Simulation summary

We ran DFT-r2SCAN on rhombohedral GeSiCSn (space group #160) and found that its atomic volume is 18.5 Å3/atom.

We ran MACE-MPA-0 (machine-learned potential) on tetragonal Sr2HfTiO6 (space group #123) and found that its atomic volume is 13.2 Å3/atom.

We ran EAM (force field) on rhombohedral NiAl (space group #166) and found that its atomic volume is 12.2 Å3/atom. In experiments on NiAl (Pm-3m), the volume is 11.96 Å³/atom (diffraction).

We ran PET-OMAD-S+D3(BJ) (machine-learned potential) on 2H-CdI2 and found that its atomic volume is 32.2 Å3/atom. Experiment gives CdI2 (P3m1) a volume of 35.47 Å³/atom (diffraction).